DFT results

Q: What does PET-OMat-S (machine-learned potential) give for rhombohedral PbIn2ZrO6 (R32) (at 1.5 GPa)?
A: The cell volume per atom is 14 Å³ per atom.

Q: What does GFN1-xTB (tight binding) give for rhombohedral RuCo2Ni2Si10 (R3m) (at 4.5 GPa)?
A: The cell volume per atom is 14 Å³ per atom.

Q: What does DFT (LDA) give for tetragonal VTaO4 (I4_1md)?
A: The D(E) averaged from about 0.4 eV below to about 0.4 eV above EF is 0.381 states/eV per atom, the spin polarisation of the electronic states near the Fermi level is 85.18 % and the largest on-site spin moment is 1.696 Bohr magnetons.

Task: estimate the CHGNet 0.3.0+D3(BJ) (machine-learned potential) result for orthorhombic Zr11VO24 (Pmm2).
Answer: cell volume per atom 11 Å³ per atom

Q: What does DFT (r2SCAN) give for cubic TiCoZn2 (Fm-3m) (fixed TiPdZn2 cell)?
A: The net spin moment is 0.4 Bohr magnetons per atom.

Q: What does DFT (PBE) give for a 2D form of WMoO6 (remark: doubtful)?
A: The ionization potential is 8.0 eV.

Q: What does PET-OMAD-S (machine-learned potential) give for c-BN?
A: The cell volume per atom is 6 Å³ per atom.
In experiments on it, the volume is 5.91 Å³/atom (diffraction).

Task: estimate the DFT (r2SCAN) result for monoclinic YScAlInN4 (Cm) (uniaxial strain ∥ [001]: +2.4%).
Answer: strain energy 2.700 meV atom⁻¹ and stress along the uniaxial loading direction (positive for tension) 3.166 GPa

Q: What does DFT (PBE) give for GaBNSb (R3m) (at 3 GPa)?
A: The cell volume per atom is 15 Å³ per atom.

Q: What does DFT (PBE) give for MgFeCr4O8 (Imm2) (-1.5% uniaxial strain along [100])?
A: The net spin moment is 0.3 Bohr magnetons per atom.

Task: estimate the DFT (r2SCAN) result for orthorhombic Ta3WN4 (Imm2) (+1% isotropic strain within the (010) plane).
Answer: cell volume per atom 11 Å³ per atom

Q: What does DFT (PBEsol) give for ScBSF4 (F-43m)?
A: The calculated minimum direct band gap is 1.947 eV.

Task: estimate the DFT (PBEsol) result for WZrSe3Te (P3m1).
Answer: D(E) averaged from about 0.2 eV below to about 0.2 eV above EF 0.272 states/eV per atom

Q: What does HSE06@PBE give for a sheet of InS?
A: The ionization potential is 6.9 eV.

Q: What does DFT (LDA) give for Cd2SeTe (R3m)?
A: The structural energy difference relative to the P-4m2 form is 4.24 meV atom⁻¹.

Task: estimate the DFT (PBE) result for orthorhombic BaGe (Cmcm) (uniaxial strain ∥ [001]: -1%) (remark: doubtful: it includes the strain energy of another functional's geometry).
Answer: strain energy 3.183 meV atom⁻¹

Task: estimate the r2SCAN+rVV10 result for monoclinic Ge2Sc2SeTe4 (Cm).
Answer: formation energy -0.8 eV/atom

Q: What does DFT (PBEsol) give for Hf3ZrN4 (Cmmm) (on the lattice of Hf3TiN4)?
A: The Debye characteristic temperature from elastic data is 564.1 K.

Task: estimate the DFT (r2SCAN) result for monoclinic W3Ag (P2/m) (uniaxial strain ∥ [010]: -3%).
Answer: D(E) averaged from about 0.2 eV below to about 0.2 eV above EF 0.565 states/eV per atom

Q: What does DFT (PBEsol) give for monoclinic Ir4GeSi3 (Pm)?
A: The D(E) averaged from about 0.2 eV below to about 0.2 eV above EF is 0.453 states/eV per atom.

Q: What does DFT (r2SCAN) give for orthorhombic Cs2ZnBr4 (Pnma) (uniaxial strain ∥ [010]: +0.5%)?
A: The electron effective mass m* is 0.38 m0.

Q: What does GW (G₀W₀@PBEsol) give for NbS2Cl2 (C2/m)?
A: The calculated electronic band gap is 2.4 eV.
Measurements on it find a band gap of 1.89 eV (single crystal, 298 K, indirect, optical absorption).

Task: estimate the SevenNet-l3i5 (machine-learned potential) result for B2 TiRu (Pm-3m) (+0.8% isotropic strain within the (110) plane).
Answer: cell volume per atom 15 Å³ per atom
In the lab, unstrained TiRu (Pm-3m) shows a volume of 14.47 Å³/atom (diffraction).

Task: estimate the PET-OMAD-S (machine-learned potential) result for TiWN2 (R-3m) (at 3 GPa).
Answer: cell volume per atom 10 Å³ per atom